Computed values

formula, space group, case, expt., theory, result
monoclinic ordered NiGe0.125Si0.875, Pm, +3.6% uniaxial strain along [001], -, PBE, density of states within about 0.4 eV of the Fermi energy 0.326 states/eV per atom; uniaxial tensile stress (negative in compression) 3.260 GPa
tetragonal FeNiPt2, P4/mmm, +2% uniaxial strain along [001], -, PBEsol, volume 13.3 Å3/atom
orthorhombic AgCuInIr, Pmmm, -, -, r2SCAN, lattice parameter a 3.833 Å; lattice constant b 3.935 Å; c-axis length 4.163 Å; ρ_calc 12.65 g/cm3; nearest-neighbor distance averaged over all atoms 2.747 Å; distance from iridium to the closest atom in its first coordination shell 2.747 Å
Cd4Se3Te, Cm, -, -, WC, volume 30.1 Å3/atom
tetragonal ordered AlAs0.5Sb0.5, P-4m2, -, -, PBEsol, lattice parameter a 4.183 Å; c-axis length 5.917 Å; ρ_calc 4.020 g/cm3; nearest-neighbor distance averaged over all atoms 2.531 Å
tetragonal CoPtSi2, P4/mmm, -, -, PBEsol, ρ_calc 10.44 g/cm3; nearest-neighbor distance averaged over all atoms 2.470 Å; lattice parameter a 2.824 Å; avg. NN distance at the Pt site (14 neighbors) 2.764 Å
AuCuSn2, P-3m1, -, -, PBEsol, volume 20.3 Å3/atom
galena (PbS), Fm-3m, -, bulk modulus = 52.9 GPa, PET-OMat-S (machine-learned potential), B0 49 GPa
orthorhombic ordered Ta0.5Nb0.5P, Imm2, -, -, PBEsol, G_VRH 119.9 GPa; Hill-averaged Young's modulus 302.4 GPa; polycrystalline Poisson's ratio ν (Hill average) 0.262; longitudinal sound velocity vl (polycrystalline) 6.426 km/s; polycrystalline transverse sound velocity 3.651 km/s; Debye temperature derived from elastic moduli 484.6 K
fluorite-type cobalt disilicide, -, +0.75% biaxial strain in the (001) plane, -, PBE, density of states within about 0.2 eV of the Fermi energy 0.353 states/eV per atom; average vF 7.295 10⁵ m/s; energy relative to the unstrained structure 0.811 meV per atom; ⟨σ∥⟩ (tension positive) 1.411 GPa
In2NP, P-6m2, -, -, SCAN, calculated energy band gap 0.00 eV
Co10B4CTe, I422, -2% biaxial strain in the (001) plane, -, PBE, out-of-plane strain ε⊥ for the (001) orientation 1.961 %
sphalerite (zinc(II) sulfide), -, +2.4% biaxial strain in the (001) plane, unstrained ZnS (F-43m): volume = 20.51 Å³/atom (diffraction), LDA, volume 18.9 Å3/atom
SbBr3, R-3, -, SbBr3 (phase not stated): static permittivity = 5.1 (at 375 MHz), PBE+D3(BJ), static relative permittivity 15.1
trigonal Ag3CsO2, P-3m1, -0.8% biaxial strain in the (0001) plane, -, HSE06@PBE, calculated minimum direct band gap 2.627 eV
rhombohedral CrO13Pb4V3, R3m, -, -, PBE+U, lattice parameter a 7.274 Å; c-axis length 17.91 Å
trigonal Al2CaSi2, P-3m1, -, -, PBE, density of states within about 0.2 eV of the Fermi energy 0.132 states/eV per atom
orthorhombic AlBiNi6, Pmm2, -, -, PET-OMat-S (machine-learned potential), B0 159 GPa
orthorhombic GeSiTaTi, Pmmm, +2.25% biaxial strain in the (001) plane, -, LDA, density of states within about 0.2 eV of the Fermi energy 0.492 states/eV per atom
monoclinic PdPt3S3Te, Pm, -, -, PBEsol, volume 20.1 Å3/atom
monoclinic O8Sn7Zn, Cm, -, -, rev-vdW-DF2, avg. NN distance at the Zn site (2 neighbors) 1.990 Å
CoCu2, Fm-3m, -, -, PBEsol, volume 13.3 Å3/atom
ZnNb2Se6, P42/mnm, at 8 GPa, -, PBE, lattice parameter a 6.009 Å; c-axis length 10.85 Å; ρ_calc 6.147 g/cm3; nearest-neighbor distance averaged over all atoms 2.480 Å; distance from zinc to the closest atom in its first coordination shell 2.420 Å; maximum first-shell bond length around zinc 2.554 Å
cubic Ag2NiSn, F-43m, -, -, WC, volume 16.5 Å3/atom
GaAl4Sb5, Cm, -1.2% biaxial strain in the (100) plane, -, PBE, average electron effective mass 0.17 m_e
PbCaO2, Pmma, -, -, PBE+D3, orientationally averaged effective hole mass (harmonic average) 0.367 m_e
orthorhombic ordered In0.5Al0.5Sb, Pmc2_1, -, -, HSE06@PBE, calculated minimum direct band gap 1.173 eV
cubic ordered Si0.875Ge0.125, P-43m, on the lattice of SnSi7, -, PBE, nearest-neighbor distance averaged over all atoms 2.426 Å; avg. NN distance at the Ge site (4 neighbors) 2.460 Å
monoclinic AlAs4Ga2In, Cm, -, -, MACE-MPA-0 (machine-learned potential), formation energy -0.34 eV/atom
hexagonal Co2KZn9, P6/mmm, -, -, r2SCAN, lattice parameter a 8.003 Å; c-axis length 3.748 Å; ρ_calc 5.953 g/cm3; nearest-neighbor distance averaged over all atoms 2.496 Å; distance from potassium to the closest atom in its first coordination shell 3.538 Å; maximum first-shell bond length around potassium 4.002 Å
trigonal Ga2S2Se, P-3m1, at 2 GPa, -, PBE+D3(BJ), volume 21.6 Å3/atom
rhombohedral Cl2CuLi, R-3m, -, -, SevenNet-0 (machine-learned potential), lowest zone-centre optic mode frequency (negative when imaginary) 20.05 1/cm